Computed values

compound, space group, system, theory, remark, result, experimental value
ZrMo₅N₆, C2/m, -, LDA, -, density of states N(E) averaged over approximately EF ± 0.4 eV 0.397 states/eV per atom, -
Ca2BiNbO6, P4/mmm, -, PBEsol, -, formation energy per atom -2.20 eV/atom, -
Ge₄SSe₃, Pm, -1% [001] uniaxial strain, LDA, -, theoretical Eg (direct) 0.960 eV, -
Cd3ZnSe2Te2, P3m1, -, PBE, doubtful: the gap is so narrow that the bands may be inverted, average electron effective mass 0.05 m₀, -
TaIrCoAl, P4mm, -, PBE, -, formation energy per atom -0.60 eV/atom, -
manganese selenide (MnSe), Cmc2₁, -2% [010] uniaxial strain, PBEsol, -, magnetic moment 0.00 μB per atom, -
RuPt, P-6m2, -1.5% biaxial strain in the (11-20) plane, r2SCAN, -, "density of states N(E) averaged over approximately EF ± 0.2 eV 1.272 states/eV per atom; mean carrier speed at the Fermi energy 3.761 10⁵ m/s; E_strain 9.018 meV atom⁻¹; average in-plane normal stress (+ tensile, − compressive) -6.396 GPa", -
Ti₃VSi₄, Pm, -, PBEsol, -, formation energy per atom -0.74 eV/atom, -
Al3P2As, Imm2, -, PBEsol, without LO-TO splitting, highest optical phonon frequency at Γ 431 cm⁻¹, -
indium(III) telluride (In₂Te₃), -, 2D sheet, r2SCAN+SOC, doubtful, density of states N(E) averaged over approximately EF ± 0.2 eV 0.308 states/eV per atom, -
Co₃Ni₂Si₁₀, C2/m, -, MACE-MPA-0 (machine-learned potential), -, volume per atom 13.1 Å³ per atom, -
Sn₂GeSi₇, R3m, "biaxial ε∥ = +3%, (0001) plane", r2SCAN, -, unit cell dimension a 4.141 angstrom; c 48.83 angstrom; theoretical density 3.481 g/cm³; mean nearest-neighbour distance 2.422 angstrom; shortest center-to-vertex distance in the Ge coordination polyhedron 2.500 angstrom; d_max from Ge to its first coordination shell 2.654 angstrom, -
Ga3N2P, P3m1, -1.2% biaxial strain in the (0001) plane, PET-OMAD-S (machine-learned potential), -, "E_strain 3.300 meV atom⁻¹; average in-plane normal stress (+ tensile, − compressive) -3.150 GPa", -
HfNbP₂, P6̄m2, +0.75% [11̄00] uniaxial strain, PBE, -, density of states N(E) averaged over approximately EF ± 0.2 eV 0.423 states/eV per atom, -
In₂TeSe, R3m, -, PET-OMat-S+D3(BJ) (machine-learned potential), -, Voigt–Reuss–Hill shear modulus 14.12 GPa; VRH Young's modulus 35.62 GPa; single-crystal elastic constant C11 55.54 GPa; single-crystal elastic constant C12 19.86 GPa; single-crystal elastic constant C13 11.42 GPa; single-crystal elastic constant C33 35.38 GPa, -
tetragonal K2SnBr6, P4/mnc, -1% uniaxial strain along [100], PBE, -, c 11.26 angstrom; theoretical density 3.531 g/cm³; mean nearest-neighbour distance 2.842 angstrom; shortest center-to-vertex distance in the K coordination polyhedron 3.504 angstrom; d_max from K to its first coordination shell 3.782 angstrom; ⟨ε⊥⟩ 0.267 %, unstrained K2SnBr6 (phase not stated): density 3.78 g/cm³
B2 cobalt aluminide, -, -, LDA, -, density of states N(E) averaged over approximately EF ± 0.2 eV 0.403 states/eV per atom; mean carrier speed at the Fermi energy 3.402 10⁵ m/s, -
Ta6NbC7, R-3m, at 9 GPa, MACE-MPA-0 (machine-learned potential), -, volume per atom 11.0 Å³ per atom, -
Nb₃VSe₄Te₄, P3m1, -, PBE, -, magnetic moment 0.07 μB per atom, -
Cd2MgS3, P3m1, "+3.6% biaxial strain in the (0001) plane, other dimensions held", WC, -, hole effective mass mh* harmonically averaged over directions 0.443 m₀, -
Ga₃P₂As, P3m1, -, PBE, -, volume per atom 21.8 Å³ per atom, -
pyrite-type nickel disulfide, -, "biaxial ε∥ = +2%, (001) plane", LDA, -, "density of states N(E) averaged over approximately EF ± 0.4 eV 0.693 states/eV per atom; E_strain 6.721 meV atom⁻¹; average in-plane normal stress (+ tensile, − compressive) 3.877 GPa", -
In₂ScBN₄, Cm, -, MACE-MPA-0 (machine-learned potential), without LO-TO splitting, highest optical phonon frequency at Γ 873 cm⁻¹, -
Mn₂SeTe, P6̄m2, "(0001) biaxial strain, ε∥ = +2.4%, ε⊥ = 0", PET-OMat-S (machine-learned potential), -, "E_strain 5.426 meV atom⁻¹; average in-plane normal stress (+ tensile, − compressive) 1.623 GPa", -
AgAuHgSiS₄, I4̄, -, PBE, doubtful, hole effective mass mh* harmonically averaged over directions 0.206 m₀, -
In₂AlGaO₆, R3, -, r2SCAN, -, volume per atom 10.8 Å³ per atom, -
Pt₃Zn, Pm3̄m, same cell size and shape as Pt₃Sn, CHGNet 0.3.0 (machine-learned potential), -, B0 164 GPa, -
SnSi5C6, Pm, -0.75% biaxial strain in the (001) plane, PBE0@PBE, -, theoretical band gap 2.37 eV, -
sodium thioantimonite (Na₃SbS₃), R3c, -, PET-OMAD-S (machine-learned potential), without LO-TO splitting, highest optical phonon frequency at Γ 326 cm⁻¹, "Na3SbS3 (P213): highest zone-centre phonon 334 cm⁻¹ (powder, FT-Raman)"
Cu₂OBr₂, Pmmm, -, rev-vdW-DF2, -, theoretical density 4.651 g/cm³; mean nearest-neighbour distance 2.155 angstrom; unit cell dimension a 3.103 angstrom; unit cell dimension b 3.795 angstrom; c 9.182 angstrom; mean distance d_avg of the 4 nearest atoms from the O site 1.976 angstrom, -
Zn₂Cl₃Br, P3m1, -, PET-OMat-S+D3(BJ) (machine-learned potential), -, single-crystal elastic constant C44 5.73 GPa, -
GeBiSbTe4, R3m, "+2% biaxial strain in the (0001) plane, other dimensions held", LDA, -, theoretical band gap 0.00 eV, "unstrained GeBiSbTe4 (trigonal, R-3m): band gap 0.2 eV"